First-principles data

## orthorhombic NbWSi4 in F222
PET-OMat-S (machine-learned potential) results
remark: without LO-TO splitting
maximum zone-center phonon frequency (no LO-TO splitting): 433 1/cm

## rhombohedral ordered KCl0.5Br0.5 in R-3m, -1.5% [11-20] uniaxial strain
vdW-DF-cx results
remark: without LO-TO splitting
maximum zone-center phonon frequency (no LO-TO splitting): 152 1/cm

## A-lanthanum sesquioxide, shear strain of +2.25% between the [1-100] and [11-20] directions
PET-OMAD-S (machine-learned potential) results
remark: without LO-TO splitting
maximum zone-center phonon frequency (no LO-TO splitting): 361 1/cm
experimental value: unstrained La2O3 (P-3m1): highest zone-centre phonon = 408 cm⁻¹ (single crystal, Raman spectroscopy)

## tetragonal ordered AlP0.5As0.25Sb0.25 in P-42m, -3.6% [110] uniaxial strain, lateral dimensions fixed
PBE results
remark: without LO-TO splitting
maximum zone-center phonon frequency (no LO-TO splitting): 411 1/cm

## cubic beryllium difluoride in Fm-3m
PBE results
remark: without LO-TO splitting
maximum zone-center phonon frequency (no LO-TO splitting): 462 1/cm

## pyrochlore lutetium hafnate
PBE results
remark: without LO-TO splitting
maximum zone-center phonon frequency (no LO-TO splitting): 793 1/cm

## hexagonal SbVS4 in P-6m2
rVV10 results
remark: without LO-TO splitting
maximum zone-center phonon frequency (no LO-TO splitting): 346 1/cm

## CaMg2Sb2 in P-3m1, +0.5% uniaxial strain along [11-20]
PBE results
remark: without LO-TO splitting
maximum zone-center phonon frequency (no LO-TO splitting): 240 1/cm